| Compound | Symmetry | System | Theory | Remark | Result | observed |
|---|---|---|---|---|---|---|
| hydroxylated monoclinic HfO2(-111) slab carrying 2.3 bridging and 2.3 terminal OH groups per square nanometer | - | band of the C-C stretch of CH bonded to two C and Hf (the lower in wavenumber of 2 such; 2 modes per cell) at the reacting site after the step O-H* + HfCp2Cl2 → O-Hf(C5H5)2Cl* + HCl, 1.3 nm² cell | r2SCAN+rVV10 | the product may have lower forms | average length of the stretching bonds 1.415 Å; longitudinal Cartesian force constant between the bonded atoms 29.1 eV/Å² | - |
| one Mn adatom on monolayer WSe2 stretched biaxially by 3% | - | - | r2SCAN+rVV10 | may depend on the cell and k-mesh | shortest adatom–Se bond length at the global-minimum site 2.64 Å; Δz from the clean surface's topmost atom, at the most stable binding site 1.69 Å; atoms-in-molecules (AIM) charge at the lowest-energy site 0.69 e; unsigned Hirshfeld spin moment of the adatom in its ground-state adsorption site 5.37 μ_B | - |
| (101) surface of α-cristobalite SiO2 with 4.9 Q³ silanols/nm² | - | band of the C-C stretch of CH bonded to two C and Zr (mixed with the bend of CH bonded to two C and Zr; the higher in wavenumber of 2 such; 2 modes per cell) at the reacting site after the step O-SiMe3* + ZrCp(NMe2)3 → O-Zr(C5H5)(NMe2)2* + SiMe3(NMe2) (earlier: SiMe3(NMe2) binds at O-H and loses NMe2 as HNMe2), 1.6 nm² cell | r2SCAN+rVV10 | the product may have lower forms | average length of the stretching bonds 1.416 Å; longitudinal Cartesian force constant between the bonded atoms 29.0 eV/Å² | - |
| molybdenite (MoS2) | P6_3/mmc | Au at the Mo position (Au(Mo)) | DD-RSH-CAM | spin-orbit coupling matters here, and is left out; less sure for a partly filled d or f shell | (0/-1) defect level below the bottom of the conduction band 0.70 eV | - |
| RhAl | Pm-3m | - | optB86b-vdW on r2SCAN geometries | - | E_form -1.07 eV per atom | formation enthalpy = -212.7 kJ/mol (powder, direct synthesis calorimetry) |
| C2H4 adsorbed on fluorinated bixbyite Y2O3(111), with 3.1 bridging F per nm² | - | coverage 0.52 per nm², intact | r2SCAN+rVV10 | - | Bader charge on the adsorbate (net, positive for electron loss) 0.00 e; vacuum energy level shift on adsorption -0.08 eV | - |
| bare Ru(0001) | - | ordered monolayer of the amine C10H6F17N (R-NH2 → RNH2*, R = 1H,1H,2H,2H-perfluorodecyl) | rev-vdW-DF2 | this kind of calculation missed its lab check | most favourable monolayer density in terms of energy per molecule (of 2.27, 2.65 and 3.17) 2.65 molecules/nm² | - |
| decomposition of SiH2Cl2* to SiHCl2* + H* on Ru/Si-terminated RuSi(110) in the CsCl structure type, preloaded with 12.3 O/nm² | - | 0.97 nm² cell | rev-vdW-DF2 | this method missed its lab check on clean surfaces' barriers; the surface itself rearranges; the layer rearranges into a lower form than its reference; an adsorbed state may be short-lived; the layer has a lower arrangement that the search missed; the search may have missed a lower arrangement of the layer; may include a further rebuilding of the surface; no saddle, and the path may rise further | energy of the highest point on the proposed reaction path with respect to the isolated adsorbed products 0.33 eV | - |